First-principles data

When Rb2KLuF6 (space group P21/c) is calculated with r2SCAN+rVV10, the density is 4.38 g/cm³, the energy above competing phases is 3 meV/atom and the cohesive energy is 4.85 eV/atom.

We ran DFT (PBEsol) on MgPd2Sn2 (space group #115) and found that its volume is 23 Å³/atom.

We ran DFT (PBEsol) on Ca2Cu3ZnSi4 (space group #115) and found that its net magnetic moment is 0.0 μB/atom.

When AgMoO2(AsO4) (space group #2) is calculated with DFT (r2SCAN), the net magnetic moment is 0.0 μB/atom.

We ran phonons alone in r2SCAN, at 300 K on YBeAl3 (space group I4mm) and found that its mean free path of electrons at 300 K in r2SCAN is 11.5 nm.

We ran DFT (PBEsol) on Ti2CdC MAX phase and found that its net magnetic moment is 0.0 μB/atom.

We ran DFT (r2SCAN) on YMgCu4 (space group #216) and found that its width of the hyperbolic range of photon energy is 0.00 eV, its chroma C* is 11, its lightness L* is 82, its redness a* is 5, its yellowness b* is 10 and its least plasma energy over polarisations is 4.64 eV.

We ran Boltzmann equation in r2SCAN on Na2ZnO2 (space group #14) and found that its share of the lattice thermal conductivity that is tunnelling between modes at 300 K by the Boltzmann equation in r2SCAN is 20 % and its mean lattice thermal conductivity at 300 K by the Boltzmann equation in r2SCAN is 2.90 W/(m K).

When Li2HgOBr2 (space group Cmc21) is calculated with r2SCAN+rVV10 (remark: without LO-TO splitting), the highest zone-center phonon frequency is 586 cm-1.

When CsBi2CuS4 (space group Cmcm) (element: Cu) is calculated with PBEsol, harmonic, the lowest optical phonon at Γ (negative if imaginary) by PBEsol is 16 cm⁻¹, the highest phonon at Γ without the LO shift by PBEsol is 309 cm⁻¹, the lowest phonon among the waves that double the cell (negative if imaginary) by PBEsol is 17 cm⁻¹, the most imaginary phonon (negative, or 0 if there is none) by PBEsol is 0 cm⁻¹, the top of the phonon spectrum by PBEsol is 315 cm⁻¹ and the mean phonon frequency by PBEsol is 135 cm⁻¹.

When Ba2SrO2 (space group #63) is calculated with DFT (r2SCAN), the net magnetic moment is 0.0 μB/atom.

We ran r2SCAN+rVV10 on GeBr2 (space group P-3) and found that its static dielectric constant is 42.

We ran r2SCAN+rVV10 on SrCaI2Br2 (space group C2/m) and found that its density is 3.82 g/cm³, its energy above competing phases is 42 meV/atom and its cohesive energy is 3.77 eV/atom.

When ordered Cs0.5Rb0.5O (space group #15) is calculated with DFT (r2SCAN), the volume is 24 Å³/atom.

We ran a calculation of effective masses (r2SCAN on HSE06's structure, without spin-orbit coupling) on CdGeO3 ilmenite and found that its hole mass in the lightest direction is 2.30 mₑ, its hole mass in the heaviest direction is 3.59 mₑ, its holes' distance to the next band at their edge is 0.36 eV, its least vertical distance from the electrons' band to the next, near its edge, in r2SCAN is 4.23 eV and its holes' least distance to the next band, among the states near their edge is 0.00 eV.

We ran DFT (r2SCAN) on cubic YHO (space group F-43m) and found that its volume is 12 Å³/atom.

We ran an independent-particle absorption spectrum (r2SCAN+rVV10, shifted to HSE06's gap) on SrAsBr (space group #11) (gap: HSE06, wavelength: 589, thickness: 500) and found that its theoretical height of the onset of absorption above the band gap is 1.51 eV, its refractive index at 589 nm is 3.06 and its birefringence at 589 nm is 0.707.

When Ba3AsI3 (space group #221) is calculated with r2SCAN+rVV10, the net magnetic moment is 0.0 μB/atom.

When Zr3Cd (space group #221) is calculated with DFT (r2SCAN), the formation energy is -0.1 eV/atom.

When BaNbN2 (space group #129) is calculated with r2SCAN+rVV10, the volume is 17 Å³/atom.

We ran r2SCAN+rVV10 on IrICl2 (space group #12) and found that its formation energy is -0.6 eV/atom.

When SbPO4 (space group P21/m) is calculated with r2SCAN with independent particles and G0W0's gap, at 315 nm, the birefringence at 315 nm, if that lies below the direct gap is 0.121 and the refractive index at 315 nm, if that lies below the direct gap is 1.85.

We ran DFT (PBEsol) on BaIrIn4 (space group Pmma) and found that its mean linear thermal expansion at 300 K in the full quasi-harmonic approximation by PBEsol is 17.1 10⁻⁶/K and its share of the other modes' expansion at 300 K that stiffening modes cancel, by PBEsol is 1 %.

When BaHfN2 (space group #129) is calculated with PBEsol, quasi-harmonic to first order, the mean linear thermal expansion at 300 K by PBEsol is 7.7 10⁻⁶/K, the mean linear thermal expansion from 300 to 1000 K by PBEsol is 8.5 10⁻⁶/K, the mean Grüneisen parameter at 300 K by PBEsol is 1.30 and the thermal pressure coefficient at 300 K by PBEsol is 2.52 MPa/K.

When AgC4N3 (space group #46) is calculated with r2SCAN+D4, the mean electron effective mass is 7.84 m_e.

When LiMoO3 (space group #44) is calculated with r2SCAN, for the best-conducting or the mean polarisation, the energy of the lowest plasmon for the best-conducting or the mean polarisation is 2.12 eV.

When HoIrGe2 (space group #71) is calculated with DFT (r2SCAN), the volume is 19 Å³/atom. In the lab, it shows a volume of 18.65 Å³/atom (diffraction).

When BiBr3 (space group C2/m) is calculated with HSE06+D3, the theoretical least direct gap is 3.43 eV, the density is 5.45 g/cm³ and the energy above competing phases is -305 meV/atom. In the lab, BiBr3 (P21/c) shows a density of 5.7 g/cm³ (298 K).

We ran at 0 K, r2SCAN on Mo3O6(BO3)2 (space group #8) and found that its largest clamped Pockels coefficient r is 9.66 pm/V, its clamped n³r in the best direction is 84.9 pm/V and its largest clamped n³r over the permittivity along the field is 9.03 pm/V.

When HgTl3Bi (space group #65) is calculated with r2SCAN+rVV10, the net magnetic moment is 0.0 μB/atom.

We ran r2SCAN+rVV10 on LaIr2Si2 (space group #139) and found that its density is 11.00 g/cm³, its energy above competing phases is -87 meV/atom, its cohesive energy is 6.93 eV/atom and its states at Fermi level is 0.32 per eV per atom.

When Li2Si6O13 (space group Aem2) is calculated with r2SCAN+rVV10, the lowest optical vibration at Γ is 66 cm⁻¹ and the highest vibration at Γ, with the longitudinal shift is 1245 cm⁻¹.